First-principles data

When Al3Ga2PAs4 [R3m] is calculated with r²SCAN, the electron band mass is 0.35 m₀.

We ran MN12-SX on As2TeSeCl2 [P-1] and found that its theoretical energy gap is 1.38 eV.

We ran PBEsol on Zr2CuP [Amm2] (remark: without LO-TO splitting) and found that its ω_max(Γ) is 353 cm-1.

We ran PET-OMat-S (machine-learned potential) on PbMnSr2Te4 [P2/m] (remark: without LO-TO splitting) and found that its ω_max(Γ) is 139 cm-1.

When Na2GeN2 [I4/mmm] (+0.75% biaxial strain in the (100) plane) is calculated with PBEsol, the volume per atom is 16.4 A^3/atom.

When Sn2GeSe2S [Cm] is calculated with PET-MAD-S 1.6 (machine-learned potential) (remark: doubtful: it relaxed to a cell whose proportions differ from the given one's by over 8%), the Debye temperature ΘD from the average sound velocity is 196.0 K.

We ran rVV10 on indium monosulfide [R-3m] (+4.5% shear strain between [11-20] and [0001]) and found that its min. optical phonon freq. at Γ (imag. as negative) is 43.54 cm-1.

When La2Zn2AsSbO2 [P4mm] (+0.8% biaxial strain in the (001) plane) is calculated with r²SCAN, the strain energy is 1.209 meV per atom and the direction-averaged in-plane stress σip (positive for tension) is 1.189 GPa.

We ran HSE06 on ScPt [Cmcm] and found that its theoretical energy gap is 0.00 eV. Measurements on ScPt (CsCl type, Pm-3m) find a band gap of 0 eV (a metal, no gap).

When LiAsSe2 [R3m] is calculated with PBEsol, the theoretical energy gap is 0.48 eV. In the lab, LiAsSe2 (Cc) shows a band gap of 1.06 eV (powder).

We ran PET-OMat-S+D3(BJ) (machine-learned potential) on HP1-silicon disulfide (+1.6% uniaxial strain along [010]) and found that its min. optical phonon freq. at Γ (imag. as negative) is 83.68 cm-1.

When L12 Ir3Ta [Pm-3m] is calculated with r²SCAN (remark: without LO-TO splitting), the ω_max(Γ) is 178 cm-1.

When PdCo2Pt [P4mm] is calculated with PBEsol, the density of states within about 0.2 eV of the Fermi energy is 0.980 states/eV per atom, the average band velocity magnitude at EF is 3.723 10⁵ m/s, the electron spin polarization in an energy window around EF is -54.80 %, the shear modulus (VRH average) is 102.2 GPa, the polycrystalline Young's modulus (Hill) is 268.0 GPa and the c11 is 419.6 GPa.

When KGeSb [P63mc] is calculated with PBEsol, the theoretical energy gap is 0.29 eV.

We ran HSE06 on Sn3Pb3SeS5 [Cm] (-1.5% biaxial strain in the (100) plane) and found that its min. optical phonon freq. at Γ (imag. as negative) is 42.83 cm-1.

When SnMn2S4 [Cmmm] (+2.25% shear strain between [010] and [100]) is calculated with PBEsol, the min. optical phonon freq. at Γ (imag. as negative) is 69.50 cm-1.

When Tl2HfBr6 [C2/m] is calculated with PBEsol, the volume per atom is 31.5 A^3/atom.

We ran HSEsol on Zn5Cu4 [I4/mmm] and found that its theoretical energy gap is 0.00 eV.

When NiLa2P2 [I4/mmm] (-1.5% biaxial strain in the (100) plane) is calculated with r²SCAN-L, the volume per atom is 24.1 A^3/atom.

When Sb3GaS4Te2 [Cm] is calculated with LDA, the electron band mass is 0.37 m₀.

When GaPt5P [P4/mmm] (on the lattice of Pt5SnP) is calculated with PBEsol (remark: without LO-TO splitting), the ω_max(Γ) is 324 cm-1.

We ran vdW-DF on Nb3B4 [Immm] and found that its density of states within about 0.2 eV of the Fermi energy is 0.316 states/eV per atom.

When MgScIrNi [F-43m] is calculated with LDA, the volume per atom is 14.6 A^3/atom.

When Al2AgCuCo4 [Cmmm] is calculated with r²SCAN, the crystal density is 7.585 g/cm3, the nearest-neighbor distance averaged over all atoms is 2.559 Å, the unit cell dimension a is 5.273 Å, the unit cell dimension c is 5.322 Å, the average distance between Cu and its 12 nearest neighbours is 2.591 Å and the average distance between Ag and its 12 nearest neighbours is 2.639 Å.

We ran r²SCAN on In2Pd [P4/mmm] and found that its unit cell dimension a is 3.201 Å, its unit cell dimension c is 6.230 Å, its crystal density is 8.740 g/cm3 and its nearest-neighbor distance averaged over all atoms is 2.820 Å.

When CuAgBr6 [P312] is calculated with PBEsol+SOC, the theoretical energy gap is 0.00 eV.

When ordered Ta0.25Nb1.75Pt [I4mm] is calculated with r²SCAN, the volume per atom is 17.2 A^3/atom.

We ran r²SCAN on ScB3As4 [P-4m2] (remark: without LO-TO splitting) and found that its ω_max(Γ) is 713 cm-1.

We ran r²SCAN on SnMgAg2Cl6 [R3] and found that its orientationally averaged effective hole mass (harmonic average) is 1.822 m₀.

We ran MACE-MPA-0 (machine-learned potential) on Bi2CaO6 [P-31m] (+0.5% biaxial strain in the (0001) plane) (remark: without LO-TO splitting) and found that its ω_max(Γ) is 564 cm-1.

When Cd2ZnBeS2Se2 [Pm] is calculated with PBEsol, the bulk modulus B is 65 GPa.

We ran LDA on alpha-molybdenum diboride and found that its volume per atom is 8.5 A^3/atom. Experimentally, it has a volume of 8.36 Å³/atom (diffraction).